[MACE-MPA-0+D3(BJ) (machine-learned potential)] MgBaNa2PNO8 (P3): atomic volume = 12.1 Å^3/atom
[MACE-MPA-0 (machine-learned potential)] SnSiC2 (P-4m2): atomic volume = 13.3 Å^3/atom
[SevenNet-0 (machine-learned potential)] TaNa2SbO6 (R-3): atomic volume = 12.0 Å^3/atom
[DFT (PBEsol)] Al2SiO5 (Cmcm): atomic volume = 9.4 Å^3/atom; vs experimental value: Al2SiO5 (P-1): volume 9.19 Å³/atom (diffraction)
[DFT (PBE)] double perovskite MoZnBa2O6: atomic volume = 13.7 Å^3/atom
[DFT (PBEsol)] ordered InP0.375As0.25Sb0.375 (Pm): atomic volume = 29.4 Å^3/atom
[SevenNet-l3i5 (machine-learned potential)] TiSe (Pnma): atomic volume = 17.7 Å^3/atom; vs experimental value: volume 17.56 Å³/atom (diffraction)
[DFT (PBEsol)] AsNbO4 (Pna21): atomic volume = 13.1 Å^3/atom
[DFT (PBE)] Rb3NaMg4F12 (Im-3m): atomic volume = 13.6 Å^3/atom
[AM05] NiAs-type MgTe (P63/mmc): atomic volume = 26.4 Å^3/atom; vs experimental value: MgTe (P63mc): volume 32.42 Å³/atom (diffraction)
[PET-OMat-S (machine-learned potential)] PbSiC2 (P3m1): atomic volume = 14.4 Å^3/atom
[AM05+U] ordered Sr0.5Ca0.5TiO3 (Fm-3m): atomic volume = 11.8 Å^3/atom
[MACE-MPA-0+D3(BJ) (machine-learned potential)] Hf2AsO2Cl (P21): atomic volume = 15.7 Å^3/atom
[MACE-MPA-0 (machine-learned potential)] AlScGaInO6 (Cm): atomic volume = 11.8 Å^3/atom
[MACE-MPA-0+D3(BJ) (machine-learned potential)] Ta2MoWO11 (R3m): atomic volume = 16.6 Å^3/atom
[DFT (PBE)] chi-Co3W: atomic volume = 11.6 Å^3/atom; vs experimental value: volume 11.69 Å³/atom (diffraction)
[DFT (PBEsol)] monoclinic HfO2: atomic volume = 11.3 Å^3/atom; vs experimental value: volume 11.53 Å³/atom (diffraction)
[MACE-MPA-0 (machine-learned potential)] MgCdW2O8 (P2): atomic volume = 12.5 Å^3/atom
[MACE-MPA-0 (machine-learned potential)] Li4Sc2BiSbS8 (P-1): atomic volume = 19.7 Å^3/atom
[PBE+D3(BJ)] Sn4Si7Ge (Cm): atomic volume = 24.9 Å^3/atom
[optB88-vdW] anatase TiO2 (I41/amd): atomic volume = 11.6 Å^3/atom; vs experimental value: volume 11.35 Å³/atom (298 K, diffraction)
[PET-MAD-S 1.6 (machine-learned potential)] SrPb (Cmcm): atomic volume = 36.8 Å^3/atom; vs experimental value: volume 35.66 Å³/atom (diffraction)
[PET-OMat-S (machine-learned potential)] Pb2Si2GeC3 (Fmm2) (remark: doubtful: it relaxed to a cell whose proportions differ from the given one's by over 8%): atomic volume = 17.6 Å^3/atom
[EAM (force field)] Ag (Fm-3m): atomic volume = 17.1 Å^3/atom; vs experimental value: volume 17.06 Å³/atom (diffraction)
[DFT (PBEsol)] ZnTiTaSi (Fmmm): atomic volume = 14.8 Å^3/atom
[DFT (PBEsol)] ScGaZnO4 (R3m): atomic volume = 11.2 Å^3/atom
[DFT (PBE)] NbTiN2 (P3m1): atomic volume = 12.7 Å^3/atom
[DFT (PBE)] CdZnSSe (P3m1): atomic volume = 24.8 Å^3/atom
[PBE+D3(BJ)] BiSb3O4Br4 (I4mm): atomic volume = 20.1 Å^3/atom
[DFT-LDA] Mg2ZnAl2Si3N8 (Pm): atomic volume = 10.3 Å^3/atom
[DFT (PBEsol)] NaNO2 (Imm2): atomic volume = 13.5 Å^3/atom; vs experimental value: volume 13.83 Å³/atom (diffraction)
[DFT (PBEsol)] GaAlO3 (R-3c): atomic volume = 9.2 Å^3/atom